Simulation summary

Measurements on ZnWO4 (P2/c) find a volume of 11.03 Å³/atom (diffraction). When monoclinic zinc tungstate is calculated with MACE-MPA-0 (machine-learned potential), the volume is 11.6 Å³/atom.

We ran MS2 on B2 AlPd (space group Pm-3m) and found that its volume is 14.2 Å³/atom.

We ran DFT (PBEsol) on SnHfGe2O8 (space group Cmm2) and found that its volume is 10.8 Å³/atom.

Experiment gives SnO (P4/nmm) a volume of 17.46 Å³/atom (diffraction). When tin monoxide (space group Pmn2_1) is calculated with PBE+D3(BJ), the volume is 18.5 Å³/atom.

We ran DFT (PBE) on ordered Ge0.125Si0.875 (space group I-42m) and found that its volume is 20.8 Å³/atom.

We ran PET-OMat-S (machine-learned potential) on ordered Hf0.25Ti0.75Si (space group Pmc2_1) and found that its volume is 15.6 Å³/atom.

When SrTiN2 (strontium titanium nitride) (space group P4/nmm) (pressurized to 10 GPa) is calculated with DFT (PBEsol), the volume is 13.3 Å³/atom.

When NaAgCl2 (sodium silver chloride) (space group R-3m) is calculated with LAK, the volume is 22.3 Å³/atom.

We ran DFT (PBE) on Sr2SnTiO6 (strontium tin titanium oxide) (space group P4/mmm) and found that its volume is 13.1 Å³/atom.

We ran BLYP+D3 on Ga6P3As2Sb (space group Cm) (under biaxial strain of -1% in the (010) plane) and found that its volume is 23.4 Å³/atom.

Experiment gives Sr2CaMoO6 (P21/c) at ambient pressure a volume of 13.79 Å³/atom (diffraction). We ran DFT (PBEsol) on Sr2CaMoO6 (strontium calcium molybdenum oxide) (space group Fm-3m) (pressurized to 6 GPa) and found that its volume is 13.3 Å³/atom.

Measurements on Ga2O3 (C2/m) find a volume of 10.44 Å³/atom (273 K, diffraction). When β-gallium(III) oxide (space group C2/m) is calculated with DFT (PBE), the volume is 11.0 Å³/atom.